Simulation summary

[DFT-PBE] Cs2BaPbCl6 (space group No. 123): formation energy = -1.91 eV/atom
[HSE06@PBE] MgZn3O4 (space group No. 8): theoretical band gap = 3.12 eV; vs observed: MgZn3O4 (alloy, P63mc): band gap 3.83 eV (film, optical absorption)
[DFT-PBE] Al2CS (space group No. 166), -1% uniaxial strain along [1-100]: lattice constant a = 3.184 Å, lattice constant c = 16.49 Å, density = 3.354 g/cm³, mean distance to the nearest neighbour = 2.202 Å, shortest distance from Al to its first shell of neighbours = 2.100 Å, longest distance from Al to its first shell of neighbours = 2.121 Å
[rSCAN] blue gold (AuIn2), -0.5% biaxial strain in the (001) plane: density of states within about 0.2 eV of the Fermi level = 0.325 states/eV per atom, mean Fermi velocity = 12.11 10⁵ m/s
[MACE-MPA-0 (machine-learned potential)] CuHP2O6 (space group No. 155) (remark: without LO-TO splitting): highest zone-center phonon frequency = 1222 cm-1
[revPBE] La2AgInSb4 (space group No. 115), at 6 GPa: density of states within about 0.2 eV of the Fermi level = 0.467 states/eV per atom
[PET-OMat-S+D3(BJ) (machine-learned potential)] WV2MoO10 (space group No. 81) (remark: without LO-TO splitting): highest zone-center phonon frequency = 964 cm-1
[HSE06@PBE] Ga5AlP4As2 (space group Cm), -4.5% biaxial strain in the (100) plane, other dimensions held: theoretical smallest direct gap = 2.268 eV
[DFT-PBE] Pb2ZrSnO6 (space group No. 123): theoretical band gap = 2.50 eV
[DFT-PBEsol] CoNiSi2 (space group P21), -3% uniaxial strain along [100]: volume = 10.7 Å³/atom
[PBE+D3(BJ)] PbGeBr6 (space group No. 149): formation energy = -0.81 eV/atom
[HSE06@PBE] SiP2O7 (space group No. 176): theoretical smallest direct gap = 8.129 eV
[DFT-PBE] antiperovskite AlCo3C: volume = 10.2 Å³/atom
[DFT (r2SCAN)] SrSnO3 (space group Pm-3m), on the lattice of SrTiO3: bulk modulus = 276 GPa
[DFT-PBEsol] InGaSTe (space group No. 31), +3% uniaxial strain along [100], other dimensions held: mean distance to the nearest neighbour = 2.591 Å, shortest distance from Te to its first shell of neighbours = 2.664 Å, longest distance from Te to its first shell of neighbours = 2.713 Å
[DFT-PBE] Na2Pt (space group No. 194), +1.5% biaxial strain in the (10-10) plane: lattice constant c = 6.226 Å, density = 6.067 g/cm³, mean distance to the nearest neighbour = 2.935 Å, shortest distance from Pt to its first shell of neighbours = 2.845 Å, longest distance from Pt to its first shell of neighbours = 3.288 Å, strain normal to the (10-10) plane = -1.183 %
[PBE+U] Na2Li6MnO6 (space group No. 185): lattice constant a = 5.965 Å, lattice constant c = 10.72 Å
[PBE+D3(BJ)] Hf3ZrS8 (space group No. 12), +1% uniaxial strain along [001]: volume = 21.7 Å³/atom
[DFT (r2SCAN)] RbPbI2Br (space group No. 47): lattice constant a = 4.569 Å, lattice constant b = 5.826 Å, lattice constant c = 8.472 Å, density = 4.613 g/cm³, mean distance to the nearest neighbour = 3.302 Å, shortest distance from Pb to its first shell of neighbours = 2.913 Å
[SevenNet-l3i5 (machine-learned potential)] CoPt2Ni3Si6 (space group No. 99), +0.5% biaxial strain in the (001) plane: volume = 12.6 Å³/atom
[DFT-PBEsol] HfSnS2Te2, sheet (remark: doubtful): work function = 5.40 eV
[PET-OMAD-S (machine-learned potential)] In3GaP2As2 (space group Cm), +4.5% biaxial strain in the (001) plane, other dimensions held: energy relative to the unstrained cell = 41.15 meV/atom, mean in-plane stress, positive in tension = 5.208 GPa
[vdW-DF-cx] WSeTe (space group No. 186): volume = 22.7 Å³/atom
[DFT-PBE] beta-Si3N4 (space group No. 176), at 6 GPa: volume = 10.4 Å³/atom; vs observed: Si3N4 (P63/m) at ambient pressure: volume 10.40 Å³/atom (295 K, diffraction)